formula; space group; system; functional; mean atomic volume [A^3/atom]; experiment
Al₂Mn₃Ge; C2/m, #12; non-spin-polarized; r2SCAN; 12.2; -
FeMnB₃; Cmcm, #63; -; r2SCAN; 7.9; -
TiSCl; Pmmn, #59; -; r²SCAN+D4; 20.2; -
Sc2ZrOs2Cd; P4/mmm; -; r2SCAN; 18.6; -
PbTe₂; I4/mcm, #140; -; r²SCAN+rVV10; 33.0; -
Ruddlesden-Popper PbBa₂O₄; I4/mmm, #139; -; B3LYP; 18.3; volume 17.53 Å³/atom (diffraction)
In₈NiY₂; P4/mmm, #123; -; r2SCAN; 23.0; -
alpha-Pt₂Si; -; -; r2SCAN; 15.4; volume 15.49 Å³/atom (diffraction)
MoW₆; R3̄, #148; -; r2SCAN; 15.9; -
ordered BeGe₀.₅Si₀.₅P₂; I4̄, #82; -; r2SCAN; 17.1; -
CoZrGe₂; Cmcm, #63; -; r²SCAN+rVV10; 15.8; -
Zr6Ru7Al16; Fm-3m; -; r2SCAN; 16.0; -
TlGeF₃; P1, #1; -; r²SCAN+rVV10; 19.3; -
SnMgRb₂Te₄; I4̄2m, #121; -; r²SCAN+rVV10; 35.7; -
Tl5Hg2Te5; C2/m; -; r2SCAN; 35.1; -
Co₆Fe₅Si; Immm, #71; -; r2SCAN; 11.3; -